compound & space group & case & theory & remark & formation energy [eV/atom] & experiment \\
\hline
Ni3Ge2 & Pmma & - & MACE-MPA-0 (machine-learned potential) & - & -0.29 & - \\
InGa3V4O16 & C2 & - & SCAN+rVV10 & doubtful: it includes the strain energy of another functional's geometry & -2.36 & - \\
tetragonal CaMgGe & P4/nmm, #129 & - & r2SCAN+rVV10 & doubtful: it includes the strain energy of another functional's geometry & -0.63 & - \\
orthorhombic YPt$_2$Ge & Pnma, #62 & - & BLYP & doubtful: it includes the strain energy of another functional's geometry & -0.93 & - \\
Ag5Cu4 & P-3m1 & - & r²SCAN & - & 0.09 & - \\
orthorhombic TaIr$_5$ & Cmmm, #65 & - & r2SCAN+SOC & doubtful: it includes the strain energy of another functional's geometry & -0.45 & - \\
tetragonal ZrPt$_8$ & I4/mmm, #139 & - & r²SCAN & - & -0.55 & - \\
tetragonal Fe$_4$Co$_3$ & I4/mmm, #139 & - & PET-OMat-S (machine-learned potential) & - & -0.05 & - \\
orthorhombic Pb$_2$SBr$_2$ & Cmcm, #63 & 2D form, 1L & r2SCAN+rVV10 & - & -0.89 & - \\
monoclinic Ca$_3$Pd$_2$As$_4$ & C2/m, #12 & - & HSE & doubtful: it includes the strain energy of another functional's geometry & -1.02 & - \\
tetragonal W$_4$Co$_8$NiPt$_3$ & I4/mmm, #139 & - & MACE-MPA-0 (machine-learned potential) & - & -0.06 & - \\
tetragonal WRh$_2$Cu & I4/mmm, #139 & - & MS1 & doubtful: it includes the strain energy of another functional's geometry & -0.17 & - \\
orthorhombic WSi$_2$ & Cmcm, #63 & - & GGA-PBEsol & - & -0.17 & WSi2 (I4/mmm): formation enthalpy = -22.168 kcal/mol (298 K) \\
triclinic Sc$_{10}$FeRu & P$\bar{1}$, #2 & - & GGA-PBEsol & - & -0.13 & - \\
tetragonal HfCoSi & I4/mmm, #139 & - & mBEEF & doubtful: it includes the strain energy of another functional's geometry & -0.74 & - \\
BaPd2Au4 & I4/mmm & - & GGA-PBEsol & - & -0.37 & - \\
La2OS2 & Cmc21 & - & GGA-PBEsol & - & -2.71 & - \\
hexagonal Mn$_5$Ni & P$\bar{6}$2m, #189 & - & GGA-PBEsol & - & -0.05 & - \\
cubic Tl$_2$GeF$_6$ & Fm$\bar{3}$m, #225 & - & HSE & doubtful: it includes the strain energy of another functional's geometry & -2.35 & - \\
orthorhombic Ta$_2$WMn & Pmma, #51 & - & HSE & doubtful: it includes the strain energy of another functional's geometry & 0.21 & - \\
orthorhombic Cu$_2$ZnSnS$_4$ & Pmc2$_1$, #26 & - & r²SCAN & - & -0.54 & Cu2ZnSnS4 (I-4): formation enthalpy = -467.6 kJ/mol \\
FePd4Co2Pt2 & C2/m & - & MACE-MPA-0 (machine-learned potential) & - & -0.03 & - \\
orthorhombic Ga$_3$Al$_2$P$_5$ & Imm2, #44 & - & PET-MAD-S 1.6+D3(BJ) (machine-learned potential) & - & -0.60 & - \\
WMoS2Te2 & Pm & - & rVV10 & - & -0.46 & - \\